Calculated properties

When trigonal Cd1 S2 Zn1 (P3m1) is calculated with PET-OMAD-S (machine-learned potential), the K0 is 66 GPa. We ran PET-OMAD-S (machine-learned potential) on orthorhombic tungsten semicarbide (Pnnm) and found that its K0 is 328 GPa. We ran PBEsol on cubic Nb1 Ta1 (Pm-3m) (at the lattice parameters of TaW) and found that its K0 is 245 GPa. When LiPtGa2 (Fm-3m) is calculated with LDA, the K0 is 125 GPa. We ran PET-MAD-S 1.6 (machine-learned potential) on orthorhombic C1 N2 Ta2 V1 (Amm2) and found that its K0 is 298 GPa. When trigonal Ga3 In1 Te4 (P3m1) is calculated with PBE+D3(BJ), the K0 is 26 GPa. We ran PET-OMat-S (machine-learned potential) on Cd6Se5Te (P3m1) and found that its K0 is 42 GPa. We ran PET-OMAD-S (machine-learned potential) on trigonal Al2 C4 Ti3 W3 (P3m1) and found that its K0 is 203 GPa. When monoclinic As3 S12 Sb1 Zr2 (Pm) is calculated with PET-MAD-S 1.6 (machine-learned potential), the K0 is 16 GPa. We ran TPSS on sphalerite-type cadmium telluride and found that its K0 is 35 GPa. When CdTe (F-43m) is measured, the bulk modulus is 42 GPa (zincblende, powder, high-pressure XRD). We ran PET-OMAD-S (machine-learned potential) on In3P2As (I-4m2) and found that its K0 is 61 GPa. We ran PET-OMat-S (machine-learned potential) on monoclinic Li1 Na1 O4 W2 (C2/m) and found that its K0 is 101 GPa. When zincblende SiGe is calculated with LAK, the K0 is 81 GPa. When tetragonal Bi1 Mg1 Rb1 (P4/nmm) is calculated with r²SCAN, the K0 is 20 GPa. We ran SevenNet-l3i5 (machine-learned potential) on GaBP2 (P-4m2) and found that its K0 is 128 GPa. We ran PET-OMAD-S (machine-learned potential) on trigonal Al1 As1 In2 P2 (P3m1) and found that its K0 is 65 GPa. We ran PET-MAD-S 1.6 (machine-learned potential) on tetragonal Cu2 Ni1 O3 (P42/mmc) and found that its K0 is 169 GPa. When SnGeSSe3 (P3m1) is calculated with PBE+D3(BJ), the K0 is 37 GPa. We ran PET-MAD-S 1.6 (machine-learned potential) on trigonal Mo1 N3 W2 (P3m1) and found that its K0 is 252 GPa. When β-PdCu is calculated with r²SCAN, the K0 is 174 GPa. We ran RPBE+D3 on zincblende gallium(III) phosphide and found that its K0 is 81 GPa. Experiment gives GaP (F-43m) a bulk modulus of 88.7 GPa. When orthorhombic Fe1 Ni3 Si8 (Cmmm) is calculated with PET-OMat-S (machine-learned potential), the K0 is 147 GPa. When orthorhombic As2 Cd1 La1 Li1 (Pmmm) is calculated with PET-OMat-S (machine-learned potential), the K0 is 54 GPa. When orthorhombic Hf1 Nb1 O4 (Cmmm) is calculated with PBE, the K0 is 216 GPa. We ran MACE-MPA-0+D3(BJ) (machine-learned potential) on hexagonal Hg1 Te2 Zn1 (P63mc) and found that its K0 is 45 GPa. When TiNiSi (F-43m) is calculated with PBEsol, the K0 is 170 GPa. When trigonal Au3 Na1 Se2 (P-3m1) is calculated with PBEsol+D3(BJ), the K0 is 35 GPa. When rocksalt gallium(III) arsenide (Fm-3m) (at the lattice parameters of AlAs) is calculated with PW91, the K0 is 91 GPa. In the lab, unstrained GaAs (F-43m) shows a bulk modulus of 75.4 GPa (single crystal, 298 K, from single-crystal elastic constants). When monoclinic Ag2 Co9 Cu1 (Pm) is calculated with EAM (force field), the K0 is 153 GPa. We ran PET-MAD-S 1.6 (machine-learned potential) on tetragonal F1 N1 Ni2 (P-4m2) and found that its K0 is 153 GPa. We ran PBEsol on cubic Pt3 Sc1 (Pm-3m) (at the lattice parameters of ScGa3) and found that its K0 is 155 GPa. We ran MACE-MPA-0 (machine-learned potential) on La2GaAlO6 (R-3) and found that its K0 is 180 GPa.